Simulation summary

At the DFT-LDA level, the V_{Mg}^0 defect in ordered Mg0.25Cd0.5Zn0.25Te (#82) (32-atom cell) shows a calculated largest Eg near the Fermi energy of 0.860 eV and a calculated HOMO-LUMO energy gap ΔEHL of 0.000 eV.
At the GGA-PBEsol level, ordered SnGe0.5Si1.5N4 (#6) shows a calculated largest Eg near the Fermi energy of 1.888 eV and a calculated HOMO-LUMO energy gap ΔEHL of 1.888 eV.
At the HSEsol level, ordered Ge2Sn0.5Si0.5N4 (#160) shows a calculated largest Eg near the Fermi energy of 2.699 eV and a calculated HOMO-LUMO energy gap ΔEHL of 2.699 eV.
As measured, Mg0.5Zn0.5O (alloy) has a band gap of 4.5 eV (film, metastable solid solution). According to GGA-PBEsol, the Al_{Mg} defect (site 1 of 2) in ordered Mg0.5Zn0.5O (#8) (1 in 9) has a calculated largest Eg near the Fermi energy of 1.918 eV and a calculated HOMO-LUMO energy gap ΔEHL of 0.000 eV.
When unstrained LiInO2 (tetragonal, I41/amd) is measured, the band gap is 4.0 eV (powder, UV-vis diffuse reflectance). According to r²SCAN, lithium indium oxide (LiInO2) (#141) (under +1.2% of biaxial strain in the (001) plane) has a calculated largest Eg near the Fermi energy of 2.658 eV and a calculated HOMO-LUMO energy gap ΔEHL of 2.658 eV.
At the HSE03 level, the Si_{P} defect (next to 2 Al and 2 Ga) in ordered Ga0.375Al0.625P (#156) (1 in 16) shows a calculated largest Eg near the Fermi energy of 1.569 eV and a calculated HOMO-LUMO energy gap ΔEHL of 0.000 eV.
At the GGA-PBE level, an isolated sheet of SnSb2Te4 shows a calculated largest Eg near the Fermi energy of 0.643 eV and a calculated HOMO-LUMO energy gap ΔEHL of 0.643 eV.
According to GGA-PBE, the Si_{As} defect (site 1 of 2) in MgH4As2O8 (#2) (1 in 4) has a calculated largest Eg near the Fermi energy of 3.483 eV and a calculated HOMO-LUMO energy gap ΔEHL of 0.295 eV.
According to r2SCAN+rVV10, ordered W0.25Mo0.75Se0.5Te1.5 (#25) has a calculated largest Eg near the Fermi energy of 0.725 eV and a calculated HOMO-LUMO energy gap ΔEHL of 0.725 eV.
Measurements on MoSSe (P3m1) find an optical gap of 1.68 eV (film, 1 layer, photoluminescence). At the rev-vdW-DF2 level, MoSSe (#187) shows a calculated largest Eg near the Fermi energy of 0.666 eV and a calculated HOMO-LUMO energy gap ΔEHL of 0.666 eV.
According to HSEsol, the Si_{Sn}^0 defect in SnSi5C6 (#156) (48-atom cell) has a calculated largest Eg near the Fermi energy of 1.980 eV and a calculated HOMO-LUMO energy gap ΔEHL of 1.980 eV.
In the lab, Ga2AlN3 (alloy, P63mc) shows a band gap of 4.09 eV (film, photoluminescence peak). According to HSE06@PBE, Ga2AlN3 (#44) has a calculated largest Eg near the Fermi energy of 3.775 eV and a calculated HOMO-LUMO energy gap ΔEHL of 3.775 eV.